Computed values

With PET-OMAD-S (machine-learned potential), we obtain for tetragonal TiNbPb₂As₂ (space group P4mm) a lowest Γ-point phonon frequency excluding acoustic modes (imaginary reported as negative) of -33.15 cm⁻¹.
With PET-OMat-S (machine-learned potential), we obtain for hexagonal Mo₄SiC₂P (space group P6̄m2) a lowest Γ-point phonon frequency excluding acoustic modes (imaginary reported as negative) of 89.50 cm⁻¹.
With PET-OMat-S (machine-learned potential), we obtain for tetragonal NbRu₂RhAl₂ (space group P4mm) a lowest Γ-point phonon frequency excluding acoustic modes (imaginary reported as negative) of 105.5 cm⁻¹.
Calculations on Fe4MnPdPt4Ni2 (space group P4mm) with PET-OMat-S (machine-learned potential) yield a lowest Γ-point phonon frequency excluding acoustic modes (imaginary reported as negative) of 36.41 cm⁻¹.
With SevenNet-0 (machine-learned potential), we obtain for rhombohedral Hg₅Se₄Te (space group R3m) a lowest Γ-point phonon frequency excluding acoustic modes (imaginary reported as negative) of 13.85 cm⁻¹.
Calculations on YFeC2 (space group P4/nmm) with PET-OMat-S (machine-learned potential) yield a lowest Γ-point phonon frequency excluding acoustic modes (imaginary reported as negative) of 114.2 cm⁻¹.
Calculations on orthorhombic CoPtAgCu (space group Pmm2) with EAM (force field) yield a lowest Γ-point phonon frequency excluding acoustic modes (imaginary reported as negative) of 77.08 cm⁻¹.
Calculations on trigonal BaVSbO₆ (space group P312) with PET-OMAD-S (machine-learned potential) yield a lowest Γ-point phonon frequency excluding acoustic modes (imaginary reported as negative) of 63.28 cm⁻¹.
Calculations on orthorhombic Ca₃InNSb₂ (space group Immm) with MACE-MPA-0 (machine-learned potential) yield a lowest Γ-point phonon frequency excluding acoustic modes (imaginary reported as negative) of 39.23 cm⁻¹.
Calculations on cubic CaTiIrAl (space group F4̄3m) with PET-OMat-S (machine-learned potential) yield a lowest Γ-point phonon frequency excluding acoustic modes (imaginary reported as negative) of 137.3 cm⁻¹.
Calculations on tetragonal HfTiNbPb (space group P4mm) with HSE12 yield a lowest Γ-point phonon frequency excluding acoustic modes (imaginary reported as negative) of 100.2 cm⁻¹.
Calculations on trigonal GaAl₃N₂P₂ (space group P3m1) with DFT (PBEsol) yield a lowest Γ-point phonon frequency excluding acoustic modes (imaginary reported as negative) of 72.92 cm⁻¹.
With DFT (PBEsol), we obtain for monoclinic Sr₃Al₂Sn₄ (space group C2/m) a lowest Γ-point phonon frequency excluding acoustic modes (imaginary reported as negative) of 39.22 cm⁻¹.
Calculations on tetragonal TaMoCo (space group I4mm) with HSE06 hybrid DFT (remark: doubtful) yield a lowest Γ-point phonon frequency excluding acoustic modes (imaginary reported as negative) of 121.9 cm⁻¹.
Calculations on tetragonal CeCu₂P₂ (space group I4/mmm) with PET-OMat-S (machine-learned potential) yield a lowest Γ-point phonon frequency excluding acoustic modes (imaginary reported as negative) of 109.9 cm⁻¹.
Calculations on VMnCoCu (space group Pmmm) with r2SCAN meta-GGA (remark: doubtful) yield a lowest Γ-point phonon frequency excluding acoustic modes (imaginary reported as negative) of 183.6 cm⁻¹.
With DFT (PBEsol), we obtain for monoclinic Ba₃Zn₂Sn₄ (space group C2/m) a lowest Γ-point phonon frequency excluding acoustic modes (imaginary reported as negative) of 35.32 cm⁻¹.
Calculations on orthorhombic LaCrB₄ (space group Cmmm) with PET-OMat-S (machine-learned potential) yield a lowest Γ-point phonon frequency excluding acoustic modes (imaginary reported as negative) of 158.4 cm⁻¹.
With DFT (PBEsol), we obtain for tetragonal MnAl₄ (space group I4/m) a lowest Γ-point phonon frequency excluding acoustic modes (imaginary reported as negative) of 196.6 cm⁻¹.
Calculations on trigonal Be₃Zn₃S₄Te₂ (space group P3m1) with DFT (PBEsol) yield a lowest Γ-point phonon frequency excluding acoustic modes (imaginary reported as negative) of 40.50 cm⁻¹, an average ε_∞ of 6.535 and a n_avg (long-wavelength limit, mean over directions) of 2.556.
Calculations on Cs2Eu2AsSb (space group P4mm) with SevenNet-0 (machine-learned potential) (remark: doubtful: it relaxed to a cell whose proportions differ from the given one's by over 8%) yield a lowest Γ-point phonon frequency excluding acoustic modes (imaginary reported as negative) of 33.23 cm⁻¹.
Calculations on orthorhombic TiMnCoPt (space group Pmmm) with MACE-MPA-0 (machine-learned potential) yield a lowest Γ-point phonon frequency excluding acoustic modes (imaginary reported as negative) of 135.4 cm⁻¹.
With MACE-MPA-0 (machine-learned potential), we obtain for monoclinic Mg₂Ta₃O₈ (space group C2/m) a lowest Γ-point phonon frequency excluding acoustic modes (imaginary reported as negative) of 17.46 cm⁻¹.
With PET-OMAD-S (machine-learned potential), we obtain for Ta7Zn6 (space group R-3m) a lowest Γ-point phonon frequency excluding acoustic modes (imaginary reported as negative) of 70.19 cm⁻¹.
With PET-OMat-S (machine-learned potential), we obtain for monoclinic AgPtIn₃ (space group P2/m) a lowest Γ-point phonon frequency excluding acoustic modes (imaginary reported as negative) of 29.42 cm⁻¹.
With DFT (PBEsol), we obtain for monoclinic Mo₇Ni₃ (space group C2/m) a lowest Γ-point phonon frequency excluding acoustic modes (imaginary reported as negative) of 84.41 cm⁻¹.
With DFT (PBEsol), we obtain for tetragonal Ti₂CoSi₂ (space group P4/mbm) a lowest Γ-point phonon frequency excluding acoustic modes (imaginary reported as negative) of 137.3 cm⁻¹.
Calculations on Ir2PtAl3 (space group Cmmm) with DFT (PBEsol) yield a lowest Γ-point phonon frequency excluding acoustic modes (imaginary reported as negative) of 88.12 cm⁻¹.
Calculations on Sc2ZrIn (space group P4/mmm) with PET-OMat-S (machine-learned potential) yield a lowest Γ-point phonon frequency excluding acoustic modes (imaginary reported as negative) of 105.8 cm⁻¹.
With PET-OMat-S (machine-learned potential), we obtain for tetragonal Sc₄FeAl₃ (space group P4/mmm) a lowest Γ-point phonon frequency excluding acoustic modes (imaginary reported as negative) of 94.67 cm⁻¹.
With DFT (PBEsol), we obtain for zinc blende boron nitride (+2% biaxial strain parallel to (111), zero out-of-plane strain) a lowest Γ-point phonon frequency excluding acoustic modes (imaginary reported as negative) of 979.0 cm⁻¹, an average ε_∞ of 4.678, a n_avg (long-wavelength limit, mean over directions) of 2.163 and a Δn (n_e − n_o) of -0.028. When unstrained BN (hexagonal layered (hBN), P63/mmc) is measured, the size of the birefringence is 0.9 (single crystal, at 250 nm, optically negative, imaging spectroscopic ellipsometry). When unstrained BN (zincblende, F-43m) is measured, the electronic permittivity is 4.5 and the refractive index is 2.117 (nominally at 540-590 nm).
With DFT (PBEsol), we obtain for wurtzite indium nitride (+2.25% biaxial strain parallel to (0001), zero out-of-plane strain) a lowest Γ-point phonon frequency excluding acoustic modes (imaginary reported as negative) of 87.40 cm⁻¹.